TiSi2 (titanium disilicide) in #63, on the lattice of ZrSi2; r2SCAN+SOC; density of states within about 0.2 eV of the Fermi level: 0.317 states/eV per atom
Ta2CrIr intermetallic in #123, -1.2% biaxial strain in the (001) plane; HSE; volume: 15.1 Å³/atom
CaHgF4 (calcium mercury fluoride) in #123; PET-OMAD-S (machine-learned potential); elastic Debye temperature: 206.9 K
AlGa2NAs2 in #44; SevenNet-l3i5 (machine-learned potential); lowest optical phonon at the zone centre (negative if imaginary): 67.85 cm⁻¹
corundum-type vanadium trioxide in #167, -3.6% biaxial strain in the (10-10) plane; PBEsol+U; computed band gap: 0.00 eV; vs lab value: unstrained V2O3 (phase not stated): band gap 0.6 eV (approximate, insulating phase below about 150 K)
Mo4WRu3 in P4/mmm; r²SCAN; density: 11.99 g/cm³; mean distance to the nearest neighbour: 2.684 Å; lattice constant a: 3.200 Å; lattice constant c: 11.78 Å; mean distance from the Mo site to its first shell of neighbours: 2.818 Å
RhPtCu4 intermetallic in #123; BEEF-vdW; density of states within about 0.2 eV of the Fermi level: 0.791 states/eV per atom
Li2TlGaS4 (lithium thallium gallium sulfide) in #82; PET-OMAD-S+D3(BJ) (machine-learned potential); shear modulus (Hill average): 17.52 GPa; Young's modulus (Hill average): 46.48 GPa; elastic constant C11: 56.65 GPa; elastic constant C12: 34.97 GPa; elastic constant C13: 39.17 GPa; elastic constant C33: 64.25 GPa
Mn2CoPt9 in P-3m1; r²SCAN (remark: not the ground state); transverse speed of sound in a polycrystal: 2.196 km/s; elastic Debye temperature: 298.7 K
Ti3N4 in C2/m; GGA-PBEsol; bulk modulus: 225 GPa; vs lab value: Ti3N4 (I-43d): bulk modulus 290 GPa (X-ray P-V equation of state in a diamond anvil cell)
Ca2PdIn intermetallic in #123; GGA-PBEsol; volume: 24.0 Å³/atom
Hf3NbC2N2 in P-6m2; GGA-PBEsol; volume: 11.6 Å³/atom